DFT results

At the HSE06 level, inverse spinel cadmium stannate in No. 74 shows a calculated minimum direct energy gap of 1.91 eV, a calculated band gap with SOC of 1.88 eV, a density of 6.92 g/cm3 and a signed distance to the hull of all other phases (positive above) of 22 meV per atom.

According to r2SCAN+D4, rhombohedral arsenic telluride has a calculated minimum direct energy gap of 0.38 eV. Experimentally, As2Te3 (monoclinic, C2/m) has a band gap of 1.0 eV (0 K).

According to HSE06, rhombohedral CsLaTe2 in No. 166 has a calculated minimum direct energy gap of 2.73 eV.

At the HSE06 level, Ba5Bi3O in Fmmm shows a calculated minimum direct energy gap of 0.69 eV and a calculated band gap with SOC of 0.24 eV.

According to r2SCANh, pyrochlore Lu2V2O7 in No. 227 has a calculated minimum direct energy gap of 1.56 eV, a density of 7.77 g/cm3 and a signed distance to the hull of all other phases (positive above) of 39 meV per atom.

At the HSE06 level, Cu2ZnSiSe3S in P1 shows a calculated minimum direct energy gap of 2.19 eV and a calculated band gap with SOC of 2.16 eV.

At the HSE06 level, tetragonal Zn5Al2S8 in No. 119 shows a calculated minimum direct energy gap of 3.63 eV.

At the r2SCANh level, monoclinic SrNb6O16 in No. 8 shows a calculated minimum direct energy gap of 4.18 eV, a calculated band gap with SOC of 3.49 eV, a density of 5.03 g/cm3 and a signed distance to the hull of all other phases (positive above) of 13 meV per atom.

At the HSE06 level, NaNd(CO3)2 in Pmc21 (remark: 4f levels left out) shows a calculated minimum direct energy gap of 6.75 eV and a calculated band gap with SOC of 6.67 eV.

According to HSE06, orthorhombic BaLu2Te4 in No. 62 has a calculated minimum direct energy gap of 1.33 eV.

At the HSE06 level, perovskite strontium germanate shows a calculated minimum direct energy gap of 2.73 eV. In the lab, it shows a smallest direct gap of 3.5 eV (cubic perovskite).

According to r2SCAN, tetragonal ordered MgSn0.5Si0.5P2 in No. 82 has a calculated minimum direct energy gap of 1.97 eV.